Simulation summary

| crystal | space group | system | functional | remark | result | measured |
|---|---|---|---|---|---|---|
| PbGe7 | No. 156 | - | HSE06 | doubtful: it includes the strain energy of another functional's geometry | ΔHf 0.13 eV/atom | - |
| HfSnSe2Te2 | C2/m | - | LDA | - | density of states N(E) averaged over approximately EF ± 0.2 eV 0.469 states/eV per atom | - |
| Ti2ZnN MAX phase | - | +2% biaxial strain in the (0001) plane | AM05 | - | density of states N(E) averaged over approximately EF ± 0.2 eV 0.476 states/eV per atom; energy relative to the unstrained structure 10.05 meV/atom; average of the two in-plane principal stresses (tension taken as positive) 6.594 GPa | - |
| SiGe4C | No. 156 | - | HSE06 | - | calculated energy gap 0.00 eV | - |
| MgCdHg3O5 | P1 | - | r2SCAN | doubtful: two programs disagree under PBEsol | hole effective mass (harmonic mean over directions) 2.100 m_e | - |
| BaCaBiF | No. 129 | - | HSE06 | - | calculated lowest direct band-gap energy E_dir 1.699 eV | - |
| CMo2 | No. 164 | -0.75% biaxial strain in the (10-10) plane | r2SCAN+rVV10 | - | calculated energy gap 0.00 eV | unstrained MoC0.5 (alloy, β, hexagonal, P63/mmc): band gap = 0 eV (a metal, no gap) |
| ReB2-type RuB2 | - | +1% uniaxial strain along [0001] | HSE06 | without LO-TO splitting | highest phonon wavenumber at q = 0 (without LO–TO splitting) 721 1/cm | - |
| ordered Mg0.25Zn0.75S | No. 215 | - | LDA | - | calculated lowest direct band-gap energy E_dir 2.125 eV | Mg0.25Zn0.75S (alloy, P63mc): band gap = 3.95 eV (film, 300 K, optical transmission) |
| LaTi2Si2C | No. 123 | - | LDA | - | density of states N(E) averaged over approximately EF ± 0.2 eV 0.436 states/eV per atom | - |
| B2 RhAl | No. 221 | +1% uniaxial strain along [110] | PET-OMat-S (machine-learned potential) | - | wavenumber of the lowest-lying optical phonon at the Brillouin zone centre (negative if imaginary) 260.9 1/cm | - |
| Li2YScS4 | No. 10 | - | BLYP | - | ΔHf -1.91 eV/atom | - |
| HfMo3CN3 | No. 38 | - | PBEsol | - | wavenumber of the lowest-lying optical phonon at the Brillouin zone centre (negative if imaginary) 47.08 1/cm | - |
| VMoNbS6 | No. 8 | +1% biaxial strain in the (001) plane | LDA | - | calculated energy gap 0.00 eV | - |
| Li4HF3 | No. 221 | - | r2SCAN | - | total (electronic + ionic) dielectric constant 9.2 | - |
| HfAgNiAl | No. 186 | - | HSE06 | - | mean atomic volume 16.2 Å3/atom | - |